Simulation summary

crystal; symmetry; system; functional; remark; result; measured
rhombohedral ZrBrCl; #160; 2D slab, 1-layer slab; HSE06+D3(BJ); doubtful; electron affinity χ 2.90 eV; -
tetragonal PtPd2In; #123; neutral palladium antisite on the indium site, 32-atom supercell; DFT-r2SCAN; -; "mean radial shift ⟨Δr⟩ of the defect's first neighbours (negative if inward) -0.016 Å; max. displacement of host atoms 0.021 Å"; -
VSn; I4/mmm; (001) surface, 7.4 Å film; BLYP; -; workfunction 3.93 eV; -
Sr2RuCo3Ge4; C222; Pb substituting for Ge (next to 4 Co), 1 in 12; DFT-r2SCAN; -; substitutional energy 1.30 eV; -
monoclinic Rh2Co5RuNi4; #8; -; DFT-r2SCAN; -; volume 11.6 A^3/atom; -
rhombohedral Ca4Zn3Sn; #166; -; DFT-r2SCAN; -; computed energy gap 0.00 eV; -
tetragonal Ti2TaMo3; #99; -; BEEF-vdW; -; density of states N(E) averaged over approximately EF ± 0.2 eV 1.158 states/eV per atom; -
rhombohedral Ga4BP5; #160; -; PET-OMat-S (machine-learned potential); without LO-TO splitting; maximum zone-center phonon frequency (no LO-TO splitting) 708 cm-1; -
WSnS2Se2; -; tellurium-for-selenium substitution (2-fold site) in a sheet, doped with 8.33% tellurium; DFT-r2SCAN; -; "z_max − z_min of the atomic positions 3.455 Å; average bond length at the dopant site (2 nearest neighbors) 2.770 Å; per-atom area change ΔA/A0 0.792 %"; -
tetragonal Ni2AuCuN; #123; -; AM05; -; density of states N(E) averaged over approximately EF ± 0.4 eV 0.595 states/eV per atom; -
rock-salt strontium polonide (0 0 1) surface; -; thickness t = 10.1 Å; HSEsol; -; valence band maximum below the vacuum level 4.80 eV; -
rhombohedral PbSnO3 (lead metastannate); #148; antimony-for-tin substitution, 1 of 8 replaced; DFT-PBEsol; doubtful; substitutional energy 1.85 eV; -
monoclinic Hf3BSe3 (0 1 0) surface; #11; thickness t = 3.6 Å; DFT-r2SCAN; doubtful; workfunction 4.17 eV; -
orthorhombic Ba2CaS3; #71; -; DFT-HSE06; -; computed energy gap 3.15 eV; -
cubic Co3Al (1 1 0) surface; #225; thickness t = 5.9 Å; DFT-r2SCAN; -; workfunction 4.89 eV; -
TiNiSi2; P4/nmm; (100) surface, 10.7 Å film; vdW-DF3-opt1; -; density of states N(E) averaged over approximately EF ± 0.2 eV 0.724 states/eV per atom; -
cubic CuGa4AlO8; #216; -; HSEsol; -; density of states N(E) averaged over approximately EF ± 0.4 eV 0.035 states/eV per atom; -
monoclinic Zn2Ge3O8 (1 0 0) surface; #12; thickness t = 4.8 Å; DFT (LDA); -; valence band maximum below the vacuum level 6.67 eV; -
Sr2BiF2; -; (101) slab, roughly 8 angstroms thick, using the ordered phase's crystallographic axes; DFT-r2SCAN; -; density of states N(E) averaged over approximately EF ± 0.2 eV 0.242 states/eV per atom; -
monoclinic Ga8P2As5Sb; #6; silicon-for-gallium substitution (site 5 of 8), 1 of 16 replaced; BEEF-vdW; doubtful: it includes the strain energy of another functional's geometry; substitutional energy 1.23 eV; -
hexagonal Ti4GaC2Se; #187; zirconium-for-titanium substitution (site 2 of 2), 1 of 16 replaced; DFT-r2SCAN; -; "lattice parameter a 3.187 Å; c-axis lattice parameter 12.51 Å; average bond length at the dopant site (3 nearest neighbors) 2.268 Å; relative change in mean atomic volume 1.493 %"; -
delafossite silver aluminium oxide; #166; zinc-for-aluminum substitution, 1 of 7 replaced; r2SCAN+D4; -; "computed max. energy gap near EF 1.962 eV; computed electronic gap between occupied and empty levels 0.000 eV"; undoped AgAlO2 (3-layer polytype, R-3m): band gap = 3.2 eV (powder, diffuse reflectance)
tetragonal Sc2HfIr9; #123; neutral interstitial nitrogen atom, 24-atom host supercell, chemical potentials taken from the elemental phases; DFT-HSE06; doubtful: it includes the strain energy of another functional's geometry; formation energy E_f 0.59 eV; -
2H-tungsten(IV) telluride; #194; arsenic-for-tungsten substitution, 1 of 8 replaced; DFT-r2SCAN; doubtful: it includes the strain energy of another functional's geometry; substitutional energy 2.41 eV; -